Calculated properties

| Compound | Symmetry | Case | expt. | Method | Remark | Result |
|---|---|---|---|---|---|---|
| Li2HfN2 | P-3m1 | - | - | HSE06 | - | calculated band gap 2.9 eV |
| Mo11Cr5 | Pm | - | - | r2SCAN | - | calculated band gap 0.0 eV |
| cubic Mo3Zn3N | Fd-3m | - | - | Boltzmann equation in r²SCAN | - | share of the lattice thermal conductivity that is tunnelling between modes at 300 K by the Boltzmann equation in r2SCAN 4.54 %; mean width of the phonons, as a share of their frequency, at 300 K by the Boltzmann equation in r2SCAN 0.44 % |
| trigonal Ca2TeCl2 | P-3m1 | - | - | r²SCAN+rVV10 | - | volume 28 Å³ per atom |
| cubic ordered Mg0.75Cd0.25Te | P-43m | - | - | AMSET without the carriers' screening of phonons (r²SCAN's bands fitted to HSE06's, with spin-orbit coupling) | - | share of polar phonons in the pure crystal's scattering of electrons at 900 K 96 %; ratio of the best axis's peak power factor with electrons at 900 K by AMSET to the worst axis's at that doping 1.0; peak power factor with electrons at 900 K by AMSET along the best axis 5.1 μW/(cm K²); conductivity with 10¹⁹ electrons per cm³ at 900 K by AMSET 67 S/cm; mobility with 10¹⁹ electrons per cm³ at 900 K by AMSET 42 cm²/(V s) |
| rhombohedral Y4Bi3Te | R-3m | - | - | rev-vdW-DF2 | - | volume 31 Å³ per atom |
| Gd3Y13O24 | P1 | - | - | r2SCAN | without LO-TO splitting | top optical phonon 587 cm⁻¹ |
| orthorhombic YPb2 | Cmcm | - | YPb2 (phase not stated): formation enthalpy = -111.7 kJ/mol (direct isoperibol calorimetry) | r2SCAN | - | energy of formation -0.5 eV per atom |
| orthorhombic CaMnSnO4 | Pmc2_1 | - | - | r²SCAN+U | - | density 5.48 g/cm³; energy above competing phases 25 meV/atom |
| tetragonal V5Ge2B | I4/mcm | (112) surface plane | - | r2SCAN | - | work function 4.3 eV |
| Ca2HfO4 | Pbca | (001) surface | - | r2SCAN | - | surface energy 1.0 J/m² |
| rhombohedral GeSb3Se6 | R3 | - | - | rev-vdW-DF2 | - | density 5.18 g/cm³; energy above competing phases 115 meV/atom; states at Fermi level 0.35 per eV per atom |
| tetragonal LaB2C2 | P4/mbm | - | - | PBEsol | - | energy of formation -0.5 eV per atom |
| chalcopyrite CuAlTe2 | - | - | - | AMSET without the carriers' screening of phonons (r²SCAN's bands fitted to HSE06's, with spin-orbit coupling) | - | share of polar phonons in the pure crystal's scattering of holes at 600 K 94 %; ratio of the best axis's peak power factor with holes at 600 K by AMSET to the worst axis's at that doping 1.1; peak power factor with holes at 600 K by AMSET along the best axis 24.1 μW/(cm K²); conductivity with 10¹⁹ holes per cm³ at 600 K by AMSET 68 S/cm; mobility with 10¹⁹ holes per cm³ at 600 K by AMSET 43 cm²/(V s) |
| rhombohedral Ni2PdSi4 | R-3m | - | - | r²SCAN with the coupling to phonons | - | Sommerfeld coefficient γ in r2SCAN, with any correction for spin-orbit coupling 5.69 mJ/(mol K²) |
| BeSnSb2 | I-42d | - | - | r²SCAN+rVV10 | - | density 5.54 g/cm³; energy above competing phases -18 meV/atom; cohesive energy 3.26 eV/atom |
| monoclinic Y2PdGa | P2_1/m | (10-2) surface plane | - | r2SCAN | - | work function 3.1 eV |
| monoclinic FeV2O6 | C2/c | - | - | Boltzmann equation in r²SCAN+U | - | share of the lattice thermal conductivity that is tunnelling between modes in r2SCAN+U at 300 K 22.43 %; mean width of the phonons, as a share of their frequency, in r2SCAN+U at 300 K 4.2 % |
| thortveitite (Sc2Si2O7) | - | - | thermal conductivity = 9.3 W/(m K) (polycrystal, 295 K, steady-state thermoreflectance) | Boltzmann equation in the hybrid HSE06 | - | share of the lattice thermal conductivity that is tunnelling between modes at 300 K by the Boltzmann equation in HSE06 3.90 %; ratio of the lattice thermal conductivity in HSE06 at 300 K in the best direction to that in the worst 1.15; lattice thermal conductivity in HSE06 at 300 K in the worst direction 10.06 W/(m K); mean width of the phonons, as a share of their frequency, in HSE06 at 300 K 1.7 %; mean lattice thermal conductivity at 300 K by the Boltzmann equation in HSE06 10.74 W/(m K) |
| triclinic Gd3Y5O12 | P1 | - | - | r²SCAN, with HSE06's ε∞ | - | highest vibration at Γ, with the longitudinal shift 617 cm⁻¹ |
| tetragonal LaRuGe | P4/nmm | - | - | r2SCAN | - | density 7.78 g/cm³; energy above competing phases -22 meV/atom; states at Fermi level 0.80 per eV per atom |
| tetragonal GeV3O9 | I4cm | - | - | r²SCAN+U | - | density 3.13 g/cm³; energy above competing phases 46 meV/atom |
| rhombohedral Na4Cu3FeO8 | R-3m | - | - | r²SCAN+U | - | volume 10 Å³ per atom |
| orthorhombic Mn2VO5 | Pnma | - | - | HSE06 | - | volume 12 Å³ per atom |